Simulation summary

Pd2AuCu (P4/mmm)
functional: PBEsol
remark: without LO-TO splitting
highest optical phonon frequency at Γ: 234 cm^-1

InGaAlSb$_3$ (indium gallium aluminum antimonide) (#44)
functional: PBEsol
remark: without LO-TO splitting
highest optical phonon frequency at Γ: 315 cm^-1

L12 FePt3 (Pm-3m)
functional: LDA
remark: not the ground state; without LO-TO splitting
highest optical phonon frequency at Γ: 200 cm^-1

2H-zinc sulfide, under uniaxial strain of -0.8% in the [11$\bar{2}$0] direction
functional: PBEsol
remark: without LO-TO splitting
highest optical phonon frequency at Γ: 338 cm^-1
expt.: unstrained ZnS (F-43m): highest zone-centre phonon 277 cm⁻¹ (Raman scattering at room temperature)

Lu$_2$S$_3$ (lutetium sulfide) (#15)
functional: r2SCAN
remark: without LO-TO splitting
highest optical phonon frequency at Γ: 334 cm^-1
expt.: Lu2S3 (R-3c): highest zone-centre phonon 312 cm⁻¹ (doped, highest Raman peak)

CoNiCu4 (P4/mmm)
functional: PBEsol
remark: without LO-TO splitting
highest optical phonon frequency at Γ: 280 cm^-1

Cs$_3$Rb$_2$CuSb$_2$ (cesium rubidium copper antimonide) (#166)
functional: r2SCAN
remark: without LO-TO splitting
highest optical phonon frequency at Γ: 231 cm^-1

Kr (krypton) (#223)
functional: LDA
remark: without LO-TO splitting
highest optical phonon frequency at Γ: 100 cm^-1

Ca$_2$HfZrSbP$_3$ (#6), P = 2 GPa
functional: PET-MAD-S 1.6 (machine-learned potential)
remark: without LO-TO splitting
highest optical phonon frequency at Γ: 323 cm^-1

LuAl (Pm-3m), -1.6% uniaxial strain along [001]
functional: PBEsol
remark: without LO-TO splitting
highest optical phonon frequency at Γ: 241 cm^-1

intermetallic Mg$_2$Zr$_2$Li (#139)
functional: PET-OMat-S (machine-learned potential)
remark: doubtful: it relaxed to a cell whose proportions differ from the given one's by over 8%; without LO-TO splitting
highest optical phonon frequency at Γ: 405 cm^-1

intermetallic NbCo$_2$ (#71)
functional: PET-OMat-S (machine-learned potential)
remark: without LO-TO splitting
highest optical phonon frequency at Γ: 221 cm^-1

Y$_3$B$_2$ (yttrium boride) (#166), keeping the Y$_3$C$_2$ lattice
functional: rVV10
remark: without LO-TO splitting
highest optical phonon frequency at Γ: 460 cm^-1

beta-barium hexafluorozirconate
functional: LDA
remark: doubtful: it relaxed to a cell whose proportions differ from the given one's by over 8%; without LO-TO splitting
highest optical phonon frequency at Γ: 567 cm^-1

intermetallic CoPd$_3$ (#123), +2% (001) biaxial strain, out-of-plane dimension fixed
functional: PBEsol
remark: without LO-TO splitting
highest optical phonon frequency at Γ: 232 cm^-1

Na$_3$InP$_2$ (sodium indium phosphide) (#72), under biaxial strain of -3% in the (001) plane
functional: r2SCAN
remark: without LO-TO splitting
highest optical phonon frequency at Γ: 300 cm^-1

Li$_2$Ga$_2$Se$_3$Te (#5)
functional: PET-MAD-S 1.6 (machine-learned potential)
remark: without LO-TO splitting
highest optical phonon frequency at Γ: 343 cm^-1

intermetallic Y$_4$Au$_3$Li (#123)
functional: PBEsol
remark: without LO-TO splitting
highest optical phonon frequency at Γ: 329 cm^-1

InAl3PSb3 (Pmm2)
functional: r2SCAN
remark: without LO-TO splitting
highest optical phonon frequency at Γ: 373 cm^-1

Bi$_2$OS$_2$ (#129), sheared by +2.25% between the [001] and [100] axes
functional: PET-OMat-S+D3(BJ) (machine-learned potential)
remark: without LO-TO splitting
highest optical phonon frequency at Γ: 470 cm^-1

CdZn$_3$SeTe$_3$ (#38), under biaxial strain of +1% in the (010) plane
functional: PBEsol
remark: without LO-TO splitting
highest optical phonon frequency at Γ: 194 cm^-1

CaCo2SiGe (I4mm)
functional: SevenNet-l3i5 (machine-learned potential)
remark: without LO-TO splitting
highest optical phonon frequency at Γ: 356 cm^-1

WSnO$_4$ (tungsten tin oxide) (#52)
functional: HSE06
remark: without LO-TO splitting
highest optical phonon frequency at Γ: 999 cm^-1
expt.: highest zone-centre phonon 778 cm⁻¹ (powder, micro-Raman spectroscopy)

ordered Zr$_{0.5}$Ti$_{0.5}$As (#186)
functional: SevenNet-l3i5 (machine-learned potential)
remark: without LO-TO splitting
highest optical phonon frequency at Γ: 230 cm^-1

KMgAuSe$_2$ (potassium magnesium gold selenide) (#13)
functional: PBEsol
remark: without LO-TO splitting
highest optical phonon frequency at Γ: 306 cm^-1

Sc$_2$SiGeSe$_6$ (#146), under biaxial strain of -4.5% in the (0001) plane
functional: LDA
remark: without LO-TO splitting
highest optical phonon frequency at Γ: 465 cm^-1

intermetallic VIrCo (#194)
functional: MACE-MPA-0 (machine-learned potential)
remark: without LO-TO splitting
highest optical phonon frequency at Γ: 222 cm^-1

intermetallic CuSn$_4$ (#68)
functional: PBEsol
remark: without LO-TO splitting
highest optical phonon frequency at Γ: 159 cm^-1

Pb$_4$S$_2$SeTe (#160)
functional: MACE-MPA-0 (machine-learned potential)
remark: without LO-TO splitting
highest optical phonon frequency at Γ: 238 cm^-1

Ge3S4Te2 (P3m1), on the lattice of Sn3S4Te2
functional: rVV10
remark: without LO-TO splitting
highest optical phonon frequency at Γ: 280 cm^-1

ordered Hg$_{0.75}$Zn$_{0.25}$Te (#38)
functional: Stillinger-Weber (force field)
remark: without LO-TO splitting
highest optical phonon frequency at Γ: 253 cm^-1

Fr$_2$Li$_3$I$_2$Br$_3$ (#12)
functional: r2SCAN
remark: without LO-TO splitting
highest optical phonon frequency at Γ: 336 cm^-1